Simulation summary

## Ga$_2$GeO$_5$ in Pnnm, #58, at 10 GPa
HSE results
calculated lowest direct band-gap energy E$_{dir}$: 4.768 eV

## Mg2Zn2SeTe3 in P-4m2
HSE results
calculated lowest direct band-gap energy E$_{dir}$: 2.561 eV
optical transition energy (median): 5.892 eV

## C$_2$H$_{10}$BN in P2$_1$/c, #14, at 3 GPa
B1WC results
calculated lowest direct band-gap energy E$_{dir}$: 7.769 eV

## C$_9$H$_{11}$NO$_3$ in P1, #1, at 1 GPa
optPBE-vdW results
calculated lowest direct band-gap energy E$_{dir}$: 3.411 eV

## MgLa2SiO6 in R-3
GW (G0W0@HSE06) results
calculated lowest direct band-gap energy E$_{dir}$: 6.243 eV

## orthorhombic Be1 Hg1 Te5 Zn3 in Imm2
HSE results
calculated lowest direct band-gap energy E$_{dir}$: 1.900 eV

## AgSbSe in Pnma, -1.6% uniaxial strain along [001]
HSE results
calculated lowest direct band-gap energy E$_{dir}$: 0.680 eV

## CaWO4 in I41/a, +6.75% shear strain between [110] and [001]
BLYP results
calculated lowest direct band-gap energy E$_{dir}$: 3.986 eV

## AuCl$_3$ in P2$_1$/c, #14, -1% biaxial strain in the (001) plane
evGW@r2SCAN results
calculated lowest direct band-gap energy E$_{dir}$: 4.508 eV

## La$_6$AgAuO$_{12}$ in C2/m, #12, -1.5% biaxial strain in the (001) plane
HSE results
calculated lowest direct band-gap energy E$_{dir}$: 2.694 eV
strain-induced change in total energy: 6.147 meV/atom
avg. in-plane stress (+ = tension): -4.007 GPa

## Ge2ZrSnO6 in Pm
HSE results
calculated lowest direct band-gap energy E$_{dir}$: 3.933 eV

## MgInBr$_3$ in Pnma, #62
HSE06@PBE results
calculated lowest direct band-gap energy E$_{dir}$: 2.967 eV

## C4H6Cl10Si4 in P-1, at 8 GPa
r2SCAN+D3(BJ) results
calculated lowest direct band-gap energy E$_{dir}$: 5.364 eV

## ε-Bi$_2$O$_3$ in Pccn, #56, +1% uniaxial strain along [100]
revTPSS results
calculated lowest direct band-gap energy E$_{dir}$: 2.339 eV
expt.: unstrained Bi2O3 (β, tetragonal, P-421c): band gap 2.58 eV

## C8H12 in C2/c
rVV10 results
calculated lowest direct band-gap energy E$_{dir}$: 5.661 eV

## C$_4$H$_5$NO$_4$S in P$\bar{1}$, #2, +4.5% biaxial strain in the (001) plane
HSE06+D3 results
calculated lowest direct band-gap energy E$_{dir}$: 5.062 eV

## Cs$_5$AuO$_2$Te in P4/mmm, #123
MVS results
calculated lowest direct band-gap energy E$_{dir}$: 1.618 eV

## Ag$_4$SiGeS$_6$ in P1, #1
evGW0@r2SCAN results
calculated lowest direct band-gap energy E$_{dir}$: 2.089 eV

## C$_2$H$_6$Cl$_5$SeTa in Cmc2$_1$, #36
rVV10 results
calculated lowest direct band-gap energy E$_{dir}$: 2.084 eV

## LiNbS$_3$ in R$\bar{3}$, #148
HSE results
calculated lowest direct band-gap energy E$_{dir}$: 1.978 eV

## SnS2 in R-3m
B1WC results
calculated lowest direct band-gap energy E$_{dir}$: 2.413 eV
expt.: SnS2 (CdI2 type, P-3m1): smallest direct gap 2.88 eV (single crystal, forbidden direct transitions, optical absorption)

## C6H2B2Br2Se4 in P-1, on the lattice of C6H2B2Cl2Se4
SCAN0 results
calculated lowest direct band-gap energy E$_{dir}$: 4.809 eV

## Cd2Hg2ZnSe5 in I-4m2, +1% uniaxial strain along [001]
HSE results
calculated lowest direct band-gap energy E$_{dir}$: 0.763 eV
strain-induced change in total energy: 0.244 meV/atom
uniaxial stress σ (positive in tension): 0.306 GPa

## BaPdS$_2$ in Cmcm, #63, -3% biaxial strain in the (001) plane, other dimensions held
PBE0 results
calculated lowest direct band-gap energy E$_{dir}$: 2.168 eV

## Zn$_8$S$_5$Se$_2$Te in P3m1, #156, +1.5% biaxial strain in the (0001) plane, other dimensions held
GGA-PBEsol results
calculated lowest direct band-gap energy E$_{dir}$: 0.173 eV

## In$_2$Al$_2$BP$_5$ in Cm, #8, +2.4% biaxial strain in the (010) plane, other dimensions held
HSE results
calculated lowest direct band-gap energy E$_{dir}$: 1.608 eV
strain-induced change in total energy: 15.74 meV/atom
avg. in-plane stress (+ = tension): 4.994 GPa

## Na$_2$H$_4$AlO$_4$Cl in P4/nmm, #129
GGA-PBEsol results
calculated lowest direct band-gap energy E$_{dir}$: 4.473 eV

## WOBr$_4$ in I4, #79, -1.5% biaxial strain in the (001) plane
M11-L results
calculated lowest direct band-gap energy E$_{dir}$: 1.443 eV

## MoW$_3$SSe$_7$ in P3m1, #156
HSE06+D3(BJ) results
calculated lowest direct band-gap energy E$_{dir}$: 1.504 eV

## ZnGa$_2$Se$_4$ in Fd$\bar{3}$m, #227
r2SCAN0 results
calculated lowest direct band-gap energy E$_{dir}$: 2.571 eV
expt.: ZnGa2Se4 (defective stannite, I-42m): band gap 2.44 eV (single crystal, 0 K, temperature-dependent optical absorption)

## Ag$_2$ZnGeSe$_4$ in Pmn2$_1$, #31
GW (G0W0@r2SCAN) results
calculated lowest direct band-gap energy E$_{dir}$: 0.922 eV

## Li$_2$SnF$_6$ in P321, #150, +2% biaxial strain in the (10-10) plane, other dimensions held
HSE results
calculated lowest direct band-gap energy E$_{dir}$: 7.951 eV
strain-induced change in total energy: 2.028 meV/atom
avg. in-plane stress (+ = tension): 1.186 GPa